Calculated properties

According to DFT-r2SCAN, ReCaO3 (Cmcm, no. 63) has a magnetic moment per atom of 0.00 μB/atom.
At the DFT-r2SCAN level, Na2BeB2O5 (C2/c) shows a heat of formation of -2.56 eV/atom.
According to DFT-r2SCAN, AgMnF3 (R3) has a cell volume per atom of 13.6 A^3/atom.
According to DFT-HSE06, rubidium perchlorate (P42/nmc, no. 137) has a calculated band gap of 7.63 eV.
At the DFT-r2SCAN level, Co3F8 (Cmmm) shows a magnetic moment per atom of 0.00 μB/atom.
At the DD-r2SCANH level, chalcopyrite magnesium silicon nitride shows an energy by which the lowest direct gap exceeds the band gap with the DD-r2SCANH functional of 0.22 eV.
According to r2SCAN+rVV10, alpha-tellurium dioxide has a ρ of 6.06 g/cm³, an energy relative to competing phases of -64 meV per atom and a cohesive energy of 3.85 eV/atom. In the lab, TeO2 (P41212) shows a density of 6 g/cm³ (paratellurite, 293 K) and a cohesive energy of 241.8 kcal/mol.
According to DFT-r2SCAN, Ga2TlKRb (I4/mmm, no. 139) has a cell volume per atom of 31.2 A^3/atom.
At the r2SCAN+U level, Co2Sr3O5Cl2 (Fmmm, no. 69) shows a cell volume per atom of 15.3 A^3/atom. Experiment gives Co2Sr3O5Cl2 (I4/mmm) a volume of 15.33 Å³/atom (diffraction).
At the rev-vdW-DF2 level, AuLuPbSe3 (Cmc21, no. 36) shows a heat of formation of -0.91 eV/atom.
At the DFT-r2SCAN level, NiBa2Cs7 (C2/m, no. 12) (no spin) shows a ρ of 2.20 g/cm³, a cohesive energy of 1.28 eV/atom and a DOS at E_F of 1.173 per eV per atom.
According to DFT-r2SCAN, Zn2Sr2NaN3 (I4/mmm, no. 139) has a calculated band gap of 0.69 eV.
At the r2SCAN+D4 level, S2ClAsF6 (P1, no. 1) shows a ρ of 2.75 g/cm³.
At the PBEsol+DMFT at 600 K, paramagnetic level, orthorhombic YMO (double counting: following, kelvin: 600) shows a DMFT band gap in the paramagnetic phase of 1.3 eV, a max. long-lived local moment m_z (DMFT, PM phase) of 3.9 Bohr magnetons and a largest instantaneous local magnetic moment along one axis from DMFT of 3.97 Bohr magnetons. Experimentally, YMnO3 (P63cm) has an optical gap of 1.35 eV (powder, absorption edge).
At the DFT-HSE06 level, TiCs2SiS5 (P-1, no. 2) shows a calculated band gap of 2.17 eV.
At the r2SCANh level, Hf6Cs2O13 (C2/m, no. 12) shows a heat of formation of -3.50 eV/atom.